{"compound": "Li2TaNbO6", "space_group": "#148", "system": "uniaxial strain ∥ [0001]: +0.8%", "method": "MACE-MPA-0 (machine-learned potential)", "average volume per atom [Å³/atom]": 11.1}
{"compound": "TaNb2C3", "space_group": "#8", "method": "PBE", "average volume per atom [Å³/atom]": 11.7}
{"compound": "BiSbO2Te2", "space_group": "#65", "system": "at 4.5 GPa", "method": "PBE+D4", "N(E) within ~0.2 eV of EF [states/eV per atom]": 0.332}
{"compound": "CsZnCl3", "space_group": "R-3m", "method": "PW91", "remark": "doubtful", "direction-averaged hole mass mh (harmonic mean) [m_e]": 1.205}
{"compound": "SnReS4", "system": "sheet", "method": "PBE", "electron work function [eV]": 5.53}
{"compound": "MoReS6", "space_group": "P4/m", "system": "at 6 GPa", "method": "SevenNet-l3i5 (machine-learned potential)", "average volume per atom [Å³/atom]": 20.2}
{"compound": "Li3N", "space_group": "P6/mmm", "method": "LDA", "average volume per atom [Å³/atom]": 10.3, "measured": "volume 11.36 Å³/atom (diffraction)"}
{"compound": "B1 LiCl", "system": "-2% biaxial strain parallel to (001)", "method": "PBE", "average electron effective mass [m_e]": 0.46}
{"compound": "WTiO4", "space_group": "#65", "method": "PBE", "N(E) within ~0.2 eV of EF [states/eV per atom]": 0.595}
{"compound": "SnSi7", "space_group": "#115", "method": "PBEsol", "K0 [GPa]": 84}
{"compound": "Cr2HF", "space_group": "P-4m2", "system": "at 1.5 GPa", "method": "PBEsol", "remark": "not the ground state", "N(E) within ~0.2 eV of EF [states/eV per atom]": 1.248, "average vF [10⁵ m/s]": 1.490, "electron spin polarization in an energy window around EF [%]": 65.91, "highest spin magnetic moment among all atomic sites [Bohr magnetons]": 1.844}
{"compound": "Cd4SeSTe2", "space_group": "#123", "method": "PBEsol", "remark": "doubtful", "N(E) within ~0.2 eV of EF [states/eV per atom]": 0.291}
{"compound": "ZrCo2Sn", "space_group": "#225", "system": "constrained to the TiCo2Sn lattice", "method": "MACE-MPA-0 (machine-learned potential)", "longitudinal wave speed cL in a polycrystal [km/s]": 6.212, "speed of sound (shear waves, polycrystal) [km/s]": 3.015, "θD^el [K]": 419.7}
{"compound": "Nb2AlC MAX phase", "space_group": "P63/mmc", "system": "at 3 GPa", "method": "r2SCAN", "average volume per atom [Å³/atom]": 14.3}
{"compound": "L10 NiFe", "space_group": "#123", "system": "-1% biaxial strain parallel to (001)", "method": "r2SCAN", "calculated Eg [eV]": 0.00}
{"compound": "Pb6SeTe5", "space_group": "#164", "system": "uniaxial strain ∥ [11-20]: +1%", "method": "GFN1-xTB (tight binding)", "ΔE vs. the undeformed cell [meV atom⁻¹]": 0.487, "tension-positive uniaxial stress [GPa]": 0.529}